Calculated properties

Formula & Space group & Case & Functional & Remark & Result & measured \\
\hline
GaBNP & P3m1, #156 & at 15 GPa & GW (G₀W₀@PBE) & - & calculated energy gap 1.69 eV & - \\
Pd$_6$Ge$_2$Si & P$\bar{6}$2c, #190 & - & DFT (r2SCAN) & doubtful: it includes the strain energy of another functional's geometry & energy per atom referenced to the P$\bar{6}$2m-ordered phase with 50% unlike pairs 32.08 meV per atom & - \\
CoMnO$_3$ & R$\bar{3}$, #148 & - & PBE+U & - & maximum spin magnetic moment on a single atom 3.514 Bohr magnetons & - \\
Zn$_2$CdMgS$_4$ & P3m1, #156 & P3m1 configuration, 30% heteroatomic pairs & DFT (r2SCAN) & - & ρ 3.779 g/cm^3; average distance from each atom to its closest neighbor 2.380 angstrom; unit cell dimension a 3.936 angstrom; c lattice constant 25.93 angstrom & - \\
PtMo & P$\bar{3}$m1, #164 & - & PW91 & - & D(E) averaged from about 0.2 eV below to about 0.2 eV above E$_F$ 1.073 states/eV per atom & - \\
BaSrTi2O6 & Fm-3m & - & PW91 & - & calculated smallest valence-to-conduction band gap at the same k-point 1.872 eV & BaSrTi2O6 (alloy, Pm-3m): smallest direct gap 3.96 eV (film, optical transmittance) \\
Co (cobalt metal) & Im$\bar{3}$m, #229 & - & WC & - & D(E) averaged from about 0.2 eV below to about 0.2 eV above E$_F$ 1.515 states/eV per atom; mean carrier speed at the Fermi energy 3.177 10⁵ m/s; degree of spin polarisation around E$_F$ -79.99 %; maximum spin magnetic moment on a single atom 1.790 Bohr magnetons & Co (Im-3m): ordered moment 1.7 μB (film, for Co) \\
NaLaTe2 & R-3m & - & DFT (PBEsol) & - & bulk elastic modulus 29 GPa & - \\
ZnMnTe2 & Cm & - & PBE+U & - & magnetic moment 0.00 Bohr magnetons per atom & - \\
NiIrMn$_6$N$_2$ & P4/mmm, #123 & - & DFT-LDA & - & D(E) averaged from about 0.2 eV below to about 0.2 eV above E$_F$ 1.152 states/eV per atom; G$_{VRH}$ 187.2 GPa; Hill Young's modulus E$_H$ 474.1 GPa; elastic tensor component C$_{11}$ 688.3 GPa; elastic tensor component C$_{12}$ 171.1 GPa; elastic tensor component C$_{13}$ 162.4 GPa & - \\
TiSi3C4 & P3m1 & - & GFN1-xTB (tight binding) & - & V/N 11.3 Å^3/atom & - \\
Zr$_2$W$_3$N$_5$ & R$\bar{3}$m, #166 & - & MACE-MPA-0 (machine-learned potential) & - & V/N 11.2 Å^3/atom & - \\
ReWS$_4$ & P$\bar{6}$m2, #187 & - & DFT (r2SCAN) & - & D(E) averaged from about 0.2 eV below to about 0.2 eV above E$_F$ 0.611 states/eV per atom & - \\
AlPtTa$_6$ & Pm$\bar{3}$, #200 & - & DFT (PBEsol) & - & D(E) averaged from about 0.2 eV below to about 0.2 eV above E$_F$ 1.188 states/eV per atom & - \\
Pt$_3$Zn$_3$Si$_2$ & Pmmm, #47 & - & DFT (PBEsol) & - & ρ 12.45 g/cm^3; average distance from each atom to its closest neighbor 2.633 angstrom; unit cell dimension a 3.917 angstrom; unit-cell parameter b 3.989 angstrom; c lattice constant 7.147 angstrom; ⟨d⟩ from the Zn site to its 12 NNs 2.711 angstrom & - \\
Ni$_6$PtCo$_3$Fe$_2$ & Pm, #6 & ε$_{biax}$ = +1% in the (010) plane & EAM (force field) & - & energy difference ΔE with respect to the unstrained lattice 1.039 meV per atom; half-trace of the in-plane stress tensor (compression negative) 1.415 GPa & - \\
FeS (iron monosulfide) & P4/nmm, #129 & - & DFT-LDA & - & D(E) averaged from about 0.2 eV below to about 0.2 eV above E$_F$ 0.509 states/eV per atom; mean carrier speed at the Fermi energy 3.267 10⁵ m/s & - \\
ReNbB & Fmmm, #69 & [001] axis strained uniaxially by +3% & DFT (PBEsol) & - & D(E) averaged from about 0.2 eV below to about 0.2 eV above E$_F$ 0.666 states/eV per atom; energy difference ΔE with respect to the unstrained lattice 13.55 meV per atom; longitudinal stress in uniaxial tension (+) or compression (−) 11.97 GPa & - \\
SnZnO$_2$ & I4mm, #107 & - & DFT-LDA & - & heat of formation -1.54 eV per atom & - \\
AlAuK$_2$I$_6$ & P4/mmm, #123 & at 4 GPa & DFT (PBE) & - & relative volume change -12.85 % & - \\
Al$_6$GaPAs$_6$ & Imm2, #44 & - & WC & doubtful: it includes the strain energy of another functional's geometry & heat of formation -0.47 eV per atom & - \\
H$_{2}$KLiS$_{2}$ & No. 115 & - & DFT (r2SCAN) & - & calculated smallest valence-to-conduction band gap at the same k-point 3.649 eV & - \\
SnSi$_5$C$_6$ & P3m1, #156 & [11$\bar{2}$0] axis strained uniaxially by +1.5% & GFN1-xTB (tight binding) & - & V/N 11.7 Å^3/atom & - \\
C36 Co$_2$Nb & - & - & DFT (PBEsol) & - & V/N 12.3 Å^3/atom & Co2Nb (Fd-3m): volume 12.95 Å³/atom (diffraction) \\